Simulation summary

formula & space group & case & method & remark & result & expt. \\
\hline
cubic YB$_{6}$ & #221 & - & MACE-MPA-0 (machine-learned potential) & - & G$_{VRH}$ 50.34 GPa; Hill Young's modulus E$_{H}$ 137.3 GPa; elastic constant C$_{11}$ 369.3 GPa; elastic constant C$_{12}$ 67.37 GPa; elastic constant C$_{44}$ 18.84 GPa; ν$_{VRH}$ 0.364 & Young's modulus 383 GPa \\
tetragonal NaAuO & #123 & - & SevenNet-l3i5 (machine-learned potential) & - & volume 16.0 A^3/atom & - \\
tetragonal ThIr$_{2}$Si$_{2}$ & #129 & under biaxial strain of +1.5% in the (001) plane & DFT-r2SCAN & - & volume 17.6 A^3/atom & - \\
In3SbP2 & I-4m2 & -1% biaxial strain in the (110) plane & DFT (LDA) & doubtful: it includes the strain energy of another functional's geometry & total energy per atom referenced to zero strain -4.994 meV per atom & - \\
Ga2AlN2Sb & Cm & - & PET-MAD-S 1.6 (machine-learned potential) & - & bulk modulus B$_{0}$ 108 GPa & - \\
orthorhombic ZrTiSi$_{2}$ & #26 & [100] axis strained uniaxially by -1% & DFT (LDA) & - & largest Zr–ligand distance in the first coordination shell 2.853 Å; average lateral strain 0.304 % & - \\
monoclinic Mg$_{2}$ZnO$_{3}$ & #12 & - & DFT-r2SCAN & - & E − E(C2/m order, 50% unlike pairs) 3.048 meV per atom & - \\
trigonal TaSi$_{4}$C$_{5}$ & #156 & - & PET-OMat-S (machine-learned potential) & - & lowest q = 0 optical phonon frequency ν$_{opt}$ (minus sign if imaginary) 76.98 cm⁻¹ & - \\
monoclinic InSb$_{3}$Se$_{2}$Te$_{4}$ & #8 & - & PET-OMat-S+D3(BJ) (machine-learned potential) & - & volume 29.5 A^3/atom & - \\
hexagonal close-packed Ru & - & under biaxial strain of -2.4% in the (11$\bar{2}$0) plane & GFN1-xTB (tight binding) & - & volume 13.6 A^3/atom & unstrained Ru (P63/mmc): volume 13.57 Å³/atom (diffraction) \\
ZrSnS2Se2 & Cm & +2.4% biaxial strain in the (100) plane & PBE+D3(BJ) & - & volume 24.3 A^3/atom & - \\
tetragonal PbZrO$_{3}$ & #99 & under biaxial strain of -1% in the (001) plane & PET-MAD-S 1.6 (machine-learned potential) & - & total energy per atom referenced to zero strain 2.065 meV per atom; mean biaxial stress (tension positive) -2.281 GPa & - \\
monoclinic Pb$_{6}$S$_{3}$SeTe$_{2}$ & #12 & under biaxial strain of -1% in the (100) plane & DFT-PBE & doubtful & hole conductivity effective mass (directional harmonic mean) 0.134 m₀ & - \\
tetragonal LaTi$_{2}$TaO$_{8}$ & #119 & - & rSCAN & - & electron band mass 1.14 m₀ & - \\
tetragonal Pb$_{2}$TiSnO$_{6}$ & #123 & - & DFT (LDA) & - & theoretical smallest valence-to-conduction band gap at the same k-point 1.779 eV & - \\
ScCu2GaO4 & P-3m1 & at 3 GPa & r2SCAN0 & - & theoretical smallest valence-to-conduction band gap at the same k-point 4.900 eV & - \\
InS & - & 2D sheet, in-plane uniaxial ε = -0.75%, ⊥ shortest lattice translation & DFT-PBE & - & electron band mass 0.25 m₀ & - \\
monoclinic Ag$_{2}$CuSn & #6 & [010] axis strained uniaxially by +2.4% & DFT (LDA) & - & density of states within about 0.2 eV of the Fermi energy 0.288 states/eV per atom & - \\
cubic Sr$_{2}$PbZrO$_{6}$ & #225 & - & DFT (LDA) & - & heat of formation -2.84 eV/atom & - \\
rhombohedral Zn$_{2}$SnGeO$_{6}$ & #146 & [0001] axis strained uniaxially by -1% & SevenNet-0 (machine-learned potential) & - & total energy per atom referenced to zero strain 0.554 meV per atom; σ$_{uniaxial}$ (tensile > 0) -1.600 GPa & - \\
layered perovskite Sr$_{2}$MoO$_{4}$ & #139 & - & PET-OMat-S (machine-learned potential) & - & volume 14.9 A^3/atom & - \\
face-centered cubic Au & - & - & DFT-PBE & - & volume 17.9 A^3/atom & volume 16.88 Å³/atom (293 K, diffraction) \\
trigonal MgZn$_{3}$O$_{4}$ & #156 & under biaxial strain of -1% in the (0001) plane & DFT-PBE & - & total energy per atom referenced to zero strain 1.732 meV per atom; mean biaxial stress (tension positive) -2.130 GPa & - \\
monoclinic Cu$_{6}$SeS$_{5}$ & #8 & - & MACE-MPA-0 (machine-learned potential) & - & heat of formation -0.19 eV/atom & - \\